Fe2Ir2Pd3 (R3m) was studied in MACE-MPA-0 (machine-learned potential), where its average volume per atom equals 14 Å^3/atom.
Within PET-OMat-S (machine-learned potential), Al2In6O (Fm-3m) is found to have a lowest Γ-point phonon frequency excluding acoustic modes (imaginary reported as negative) of -81.99 cm^-1.
Within DFT (r2SCAN), AlB2-type NbB2 (P6/mmm) is found to have a density ρ of 6.871 g/cm³, an average distance from each atom to its closest neighbor of 2.008 Å, a cell parameter a of 3.103 Å, a unit cell dimension c of 3.320 Å and an average distance from the Nb site to its 12 nearest neighbors of 2.442 Å. Experiment gives NbB2 (P6/mmm) a density of 6.97 g/cm³ (hexagonal) and a = 3.11, c = 3.268 Å (powder, 300 K, X-ray diffraction).
HfRuI6 (P-31m) was studied in rev-vdW-DF2, where its theoretical minimum direct energy gap equals 1.074 eV.
Within rSCAN, B1 AlN (-2% uniaxial strain parallel to [110]) is found to have a directionally averaged hole effective mass (harmonic mean) of 0.580 mₑ, a strain energy of 6.401 meV/atom and a longitudinal stress in uniaxial tension (+) or compression (−) of -12.60 GPa.
ScBiSe3 (P21/m) was studied in DFT (LDA), where its directionally averaged hole effective mass (harmonic mean) equals 0.420 mₑ.
Within MACE-MPA-0 (machine-learned potential), Zr4C2PSe (P-6m2) (with the lattice vectors of Ti4C2PSe) is found to have a bulk modulus B of 408 GPa.
Mg6Ba2Si2Ge (Ima2) was studied in hybrid DFT (HSE06) (remark: doubtful: it includes the strain energy of another functional's geometry), where its E_f equals -0.3 eV/atom.